Calculated properties

1. AgFeNa2O3 [P2_1/c]: r2SCAN total magnetic moment per atom 0.00 Bohr magnetons per atom
2. NiO6Pr2Ti [Fm-3m]: PBEsol+U density of states at the Fermi level 2.015 states/eV per atom, DOS spin polarization near EF 100 %, maximum spin magnetic moment on a single atom 2.016 μB
3. GeO6PbW [P2]: PBE calculated band gap 3.42 eV
4. BaGeCO [P3m1]: PBE+D3(BJ) mean atomic volume 17.7 Å3/atom
5. ordered GaSe0.5S0.5, sheet, isotropic in-plane strain of +3%: HSE06@PBE calculated minimum vertical band gap 2.307 eV
6. PtSe4Zr [P-3m1], (0001)-plane biaxial strain: +0.8%: PBE+D3(BJ) density of states within about 0.2 eV of the Fermi energy 0.175 states/eV per atom, strain energy 1.329 meV/atom, mean biaxial stress (tension positive) 1.227 GPa
7. GePt6Si2 [P31m], P = 2 GPa: PBEsol mean atomic volume 14.6 Å3/atom
8. zinc indium selenide [I-4], (001)-plane biaxial strain: +1.5%: PBEsol mean atomic volume 26.8 Å3/atom; vs experimental value: unstrained ZnIn2Se4 (I-4): volume = 26.60 Å³/atom (diffraction)
9. AgF4Fe [Cmmm]: PBE+U mh* (harmonic average over directions) 3.522 m0, maximum spin magnetic moment on a single atom 4.278 μB
10. Ag2AlCu2 [R3m]: PBEsol (remark: doubtful: the k-mesh, or the interpolation on it, may be too coarse) density of states within about 0.2 eV of the Fermi energy 0.274 states/eV per atom
11. zinc selenide [P6_3mc], constrained to the ZnS lattice: PBE0@PBE calculated minimum vertical band gap 3.670 eV; vs experimental value: unstrained ZnSe (wurtzite, P63mc): band gap = 2.8 eV
12. CsAlH4 [Cmc21]: PET-MAD-S 1.6 (machine-learned potential) (remark: without LO-TO splitting) maximum zone-center phonon frequency (no LO-TO splitting) 1853 cm^-1
13. AgCs2F6Ti [Fm-3m]: PBE mean atomic volume 18.6 Å3/atom
14. calcite-type iron carbonate: LDA total magnetic moment per atom 0.80 Bohr magnetons per atom
15. 4H-silicon carbide [P6_3mc], initial structure: P63mc, variant 1: rVV10 mean atomic volume 10.6 Å3/atom; vs experimental value: SiC (R3m): volume = 10.35 Å³/atom (diffraction)
16. ordered Sn0.75Si0.25O2 [P3m1]: r2SCAN calculated band gap 2.33 eV
17. C6Ta2Ti2VZr [P3m1], (0001)-plane biaxial strain: -2%: PBEsol perpendicular strain ε⊥ along the (0001) normal 1.304 %
18. ordered Ge0.25Si0.75O2 [C2/m]: rigid-ion Morse (force field) mean atomic volume 8.6 Å3/atom
19. Ge2Si2Ti3W [Pm]: PET-OMat-S (machine-learned potential) min. optical phonon freq. at Γ (imag. as negative) 96.27 cm^-1
20. bismuth telluroiodide [P2_1/c], constrained to the AuTeI lattice: PBE+D4 calculated minimum vertical band gap 0.555 eV; vs experimental value: unstrained BiTeI (P-3m1): band gap = 0.38 eV
21. defect chalcopyrite zinc indium telluride, (001)-plane biaxial strain: -0.5%: PET-OMAD-S (machine-learned potential) strain energy 0.198 meV/atom, mean biaxial stress (tension positive) -0.210 GPa
22. LuNi5 [P6/mmm], (11-20)-plane biaxial strain: +2.4%: MACE-MPA-0 (machine-learned potential) strain energy 13.13 meV/atom, mean biaxial stress (tension positive) 6.346 GPa
23. cadmium sulfide [P6_3mc], constrained to the CdSe lattice: PET-OMAD-S (machine-learned potential) single-crystal elastic constant C44 17.28 GPa, Hill-averaged Poisson ratio 0.253, longitudinal sound velocity vl (polycrystalline) 3.692 km s⁻¹, speed of sound (shear waves, polycrystal) 2.123 km s⁻¹, Debye temperature from elastic constants 230.7 K; vs experimental value: unstrained CdS (P63mc): C44 = 14.9 GPa, transverse speed of sound = 1.76 km/s; unstrained CdS (hexagonal, P63mc): Poisson's ratio = 0.38 (polycrystal, 293 K); unstrained CdS (wurtzite, P63mc): longitudinal speed of sound = 4.24 km/s, Debye temperature = 219.32 K (from elastic constants)
24. Cu2NiPt [Cm]: PBEsol (remark: doubtful) DOS spin polarization near EF -20.95 %
25. ClNSb4 [P3m1]: rev-vdW-DF2 mean atomic volume 24.4 Å3/atom
26. zinc-blende CdTe [F-43m]: PBE+D3(BJ) polycrystalline shear modulus in the Voigt-Reuss-Hill approximation 13.06 GPa, Young's modulus (Voigt–Reuss–Hill average) 35.39 GPa, single-crystal elastic constant C11 50.83 GPa, single-crystal elastic constant C12 35.58 GPa, single-crystal elastic constant C44 18.72 GPa; vs experimental value: shear modulus = 13.9 GPa (polycrystal), Young's modulus = 37 GPa (zincblende), C11 = 55.7 GPa (zincblende), C12 = 36.5 GPa (single crystal, 293 K, ultrasonic), C44 = 20.4 GPa (cubic)
27. GeHfO8Si2 [Pm], (010)-plane biaxial strain: +3%: PBE calculated band gap 1.68 eV
28. AgAl6AuHf4 [C2/m], (001)-plane biaxial strain: -2%: PBEsol (remark: doubtful: the average over energy may be far from the value at the Fermi level itself, and can even change the other way) density of states within about 0.4 eV of the Fermi energy 0.651 states/eV per atom
29. AgSe2Tl [I-42d]: PBEsol E − E(P3m1) -44.55 meV/atom
30. ordered HgS0.5Se0.5 [P3m1], -3% (0001) biaxial strain, out-of-plane dimension fixed: SevenNet-0 (machine-learned potential) (remark: without LO-TO splitting) maximum zone-center phonon frequency (no LO-TO splitting) 249 cm^-1
31. AlB2-type chromium diboride, P = 4 GPa: RPBE density of states within about 0.2 eV of the Fermi energy 0.650 states/eV per atom, mean Fermi velocity ⟨vF⟩ 3.128 10⁵ m/s, DOS spin polarization near EF 50.12 %, maximum spin magnetic moment on a single atom 1.626 μB; vs experimental value: CrB2 (P6/mmm): ordered moment = 0.5 μB (for Cr, in a cycloidal order, by neutron scattering, on a very thin sample)
32. Cu3NbTi [I4mm]: PET-OMat-S (machine-learned potential) (remark: without LO-TO splitting) maximum zone-center phonon frequency (no LO-TO splitting) 244 cm^-1